When CoMnO6Ti2 (R3) is calculated with rigid-ion Morse (force field) (remark: not the ground state), the C44 is 49.49 GPa, the Poisson's ratio νH in the Hill approximation is 0.295, the longitudinal sound velocity vl (polycrystalline) is 7.268 km/s, the transverse acoustic velocity vT in polycrystalline form is 3.922 km/s and the Debye temperature derived from elastic moduli is 587.7 K. We ran DFT-PBEsol on alpha-germanium(II) telluride (R3m) and found that its calculated minimum direct band gap is 0.524 eV. When PdPtSi2 (Cc) (+3% equibiaxial strain in (010)) is calculated with DFT-PBE, the longest Si–X distance (X = first-shell neighbor) is 2.991 Å and the relative change in the (010) interplanar spacing is -2.710 %. We ran DFT-PBEsol on Ge7Si (P3m1) (ε = -2.25% along [11-20], all other strain components zero) and found that its average distance from each atom to its closest neighbor is 2.418 Å, its shortest bond length from Ge to its first coordination sphere is 2.404 Å and its longest Ge–X distance (X = first-shell neighbor) is 2.462 Å. When KNb2O6Rb (P4/mmm) (ε = +1.6% along [001], all other strain components zero) is calculated with TPSS (remark: doubtful), the directionally averaged hole effective mass (harmonic mean) is 1.461 m_e. When In2AsP (P-4m2) is calculated with DFT-PBE, the a-axis length is 4.293 Å, the lattice parameter c is 6.075 Å, the ρ is 4.976 g/cm^3 and the average distance from each atom to its closest neighbor is 2.615 Å. When MoW (Pmm2) (-1.2% axial strain in the [010] direction) is calculated with PET-OMAD-S (machine-learned potential), the strain energy per atom is 1.944 meV/atom and the σ_uniaxial (tensile > 0) is -3.355 GPa. When 1T-SSeSn is calculated with PBE+D3(BJ) (remark: doubtful), the εs is 18.3. We ran DFT-PBEsol on 14H-carborundum (P3m1) and found that its a-axis length is 3.081 Å, its lattice parameter c is 35.26 Å, its ρ is 3.216 g/cm^3, its average distance from each atom to its closest neighbor is 1.886 Å and its shortest Si nearest-neighbor distance is 1.885 Å. Experimentally, it has a = 3.08, c = 35.277 Å (diffraction). Experimentally, SiC (6H, P63mc) has a density of 3.21 g/cm³ (calculated from cell, X-ray). When Pb3HgTaP4 (P-43m) (at 8 GPa) is calculated with DFT-PBEsol, the a-axis length is 6.078 Å, the ρ is 8.335 g/cm^3, the average distance from each atom to its closest neighbor is 2.530 Å and the mean distance between the tantalum site and the 4 closest atoms is 2.309 Å. We ran PET-OMat-S (machine-learned potential) on InN3Sc2 (P-3m1) and found that its ΔHf is -1.21 eV per atom. We ran DFT-r2SCAN on SrCaTi2O6 (P4/mmm) and found that its ΔHf is -3.46 eV per atom. We ran DFT-PBEsol on S8Sn3Ti (R-3m) and found that its lowest optical phonon frequency at Γ (imaginary shown as negative) is -54.57 cm^-1. When TiSiO4 (Cmmm) is calculated with DFT-r2SCAN, the electron effective mass is 0.91 m_e. We ran GW (G0W0@PBE) on C2CaGaSc (P-4m2) and found that its calculated minimum direct band gap is 1.410 eV. When AlSc2 (P6_3/mmc) is calculated with PET-MAD-S 1.6 (machine-learned potential), the ΔHf is -0.38 eV per atom. When MoN2Ti (P6_3/mmc) (external pressure of 4 GPa) is calculated with SevenNet-l3i5 (machine-learned potential), the lowest optical phonon frequency at Γ (imaginary shown as negative) is -153.1 cm^-1. We ran DFT-r2SCAN on a 2D sheet of BrSbSe2Sr and found that its calculated energy band gap is 0.00 eV. When a 2D sheet of Se4VZr (biaxially strained in plane by +1.2%) is calculated with DFT (LDA), the electronic DOS in a window of about ±0.2 eV centered on the Fermi energy is 0.627 states/eV per atom, the spin polarization near the Fermi level is 79.38 % and the largest local spin magnetic moment μ_spin is 1.036 μB. We ran DFT-PBE on a 2D sheet of tantalum disulphide (TaS2) (biaxially strained in plane by -0.75%) and found that its work function φ is 5.95 eV. We ran DFT-PBE on a 2D sheet of Hf3Se5Te (uniaxial strain εxx = -0.8%, x ∥ shortest lattice vector) and found that its E_vac − E_VBM is 5.25 eV. We ran Stillinger-Weber (force field) on Hg3SSeTe (P3m1) (remark: without LO-TO splitting) and found that its highest optical phonon frequency at Γ is 331 cm^-1. When Ge4Ni3Pt (Pm) (+2.25% equibiaxial strain in (100)) is calculated with MACE-MPA-0 (machine-learned potential), the volume is 14.9 Å³/atom. When Hf3TiSe8 (Pmm2) is calculated with r²SCAN+D3(BJ) (remark: doubtful: it relaxed to a cell whose proportions differ from the given one's by over 8%), the volume is 25.8 Å³/atom.